{"formula": "GeHf5N8", "sg": "Pm, no. 6", "xc": "r2SCAN", "calculated band gap [eV]": 1.6}
{"formula": "rock-salt SnTe", "sg": "Fm-3m", "measured": "bulk modulus 37.8 GPa (isotropic average of measured elastic constants)", "xc": "PBEsol", "bulk modulus [GPa]": 47}
{"formula": "MgScGaO4", "sg": "R3m, no. 160", "case": "+4.5% uniaxial strain along [0001]", "xc": "GW (G0W0 from PBE)", "calculated smallest direct gap [eV]": 4.581}
{"formula": "HfGe2SiO8", "sg": "P3, no. 143", "xc": "PBE", "mean electron mass [electron masses]": 0.71}